Calculations on ScBi2SbS6 (P1, triclinic) with MVS yield a calculated smallest direct gap of 2.349 eV.
Calculations on Zr3RhGa5 (P-62m) with PET-OMat-S (machine-learned potential) yield a shear modulus (Hill average) of 57.92 GPa, a Young's modulus (Hill average) of 149.3 GPa, an elastic constant C11 of 171.7 GPa, an elastic constant C12 of 79.57 GPa, an elastic constant C13 of 95.52 GPa and an elastic constant C33 of 176.8 GPa.
Calculations on Ag2ZnPbTe4 (I-42m, tetragonal) with PBEsol yield an elastic constant C33 of 53.29 GPa, an elastic constant C44 of 17.86 GPa, a Poisson's ratio (Hill average) of 0.379, a longitudinal speed of sound in a polycrystal of 3.057 km/s, a transverse speed of sound in a polycrystal of 1.350 km/s and an elastic Debye temperature of 142.9 K.
Calculations on Y2SnS4 (C2/m, monoclinic) with HSE06 yield a calculated smallest direct gap of 2.205 eV.
As measured, unstrained Ta2O5 (Amm2) has a band gap of 4.0 eV (powder, diffuse reflectance). With r2SCAN, we obtain for tantalum pentoxide (Ta2O5) (C2/m, monoclinic) (+1% biaxial strain in the (100) plane) a calculated smallest direct gap of 3.827 eV.
With MACE-MPA-0 (machine-learned potential), we obtain for YCuTe2O8 (P-1) (on the lattice of YCuW2O8) a lowest optical phonon at the zone centre (negative if imaginary) of -85.26 cm⁻¹.
Calculations on Hf3Zn2In (P4/mmm, tetragonal) with PBEsol yield a bulk modulus of 115 GPa.
With PBEsol, we obtain for HgZn4Te5 (R3m) (at 2 GPa) a volume of 28.1 Å³/atom.
With PBE0+SOC, we obtain for CsCuSe (Cmcm, orthorhombic) (-2.4% uniaxial strain along [100]) a volume of 37.2 Å³/atom.
Calculations on AlPS4 (I-4) with PBEsol yield a bulk modulus of 24 GPa.
With PBEsol, we obtain for CZTS (Cu2ZnSnS4) (I-42m, tetragonal) (+1.5% uniaxial strain along [100]) a lowest optical phonon at the zone centre (negative if imaginary) of 72.06 cm⁻¹.
With PET-OMat-S (machine-learned potential), we obtain for Ca3YLu2Ni6 (Cmmm) a volume of 19.4 Å³/atom.
Calculations on MgSnPAs (I212121, orthorhombic) with M06-HF yield a calculated band gap of 5.52 eV.
With LDA, we obtain for Sr3CaCl8 (I4/mmm) a volume of 25.6 Å³/atom.
Calculations on LaSr2Ca3 (P4/mmm, tetragonal) with HSE06 yield a density of states within about 0.2 eV of the Fermi level of 1.115 states/eV per atom.
With HSE06, we obtain for MgZnO2 (I41/amd) (on the lattice of MgNiO2) (remark: without LO-TO splitting) a top optical phonon of 549 cm-1.